| Crystal | Symmetry | Case | lab value | Functional | Result |
|---|---|---|---|---|---|
| Mn$_2$Fe$_5$Co | Amm2 | - | - | PBEsol | ΔH$_f$ 0.07 eV per atom |
| SnCO$_4$ | I$\bar{4}$ | (001) biaxial strain, ε = -2.4% | - | PBE | wavenumber of the lowest-lying optical phonon at the Brillouin zone centre (negative if imaginary) 145.6 cm-1; average electronic part of the relative permittivity 3.458; static refractive index n(0) averaged over directions 1.859; extraordinary minus ordinary refractive index 0.045 |
| WFe | Cmmm | -3.6% biaxial strain parallel to (001), zero out-of-plane strain | - | PBEsol | average DOS within approximately ±0.4 eV of the Fermi level 0.808 states/eV per atom; maximum atom-resolved spin moment 1.756 Bohr magnetons; E(ε) − E(0) 81.60 meV atom⁻¹; mean in-plane stress (negative in compression) -29.59 GPa |
| SiO$_2$ | I4$_1$/amd | (100) biaxial strain, ε = +3% | unstrained SiO2 (P3221): volume = 12.54 Å³/atom (diffraction) | revPBE | volume 9.3 Å^3/atom |